Calculated properties

* IrAgIn4 in I4/mcm: r2SCAN volume 21.2 Å³/atom
* CaMn2O4 in Pnma: r2SCAN+U volume 10.7 Å³/atom; vs measured: CaMn2O4 (Pbcm): volume 10.64 Å³/atom (2 K, diffraction)
* Rb2NiPt2O6 in C2/m: r2SCAN+U volume 14.6 Å³/atom
* KBa4U3O12 in Im-3m: r2SCAN+U volume 17.6 Å³/atom
* MgNiGe in Pnma: r2SCAN volume 14.9 Å³/atom; vs measured: volume 15.25 Å³/atom (293 K, diffraction)
* YMgRu in P2_1/c: r2SCAN volume 21.7 Å³/atom
* Fr2KGaCl6 in Fm-3m: r2SCAN+rVV10 volume 30.3 Å³/atom
* LaNi3Rh2 in Cmmm: r2SCAN volume 15.2 Å³/atom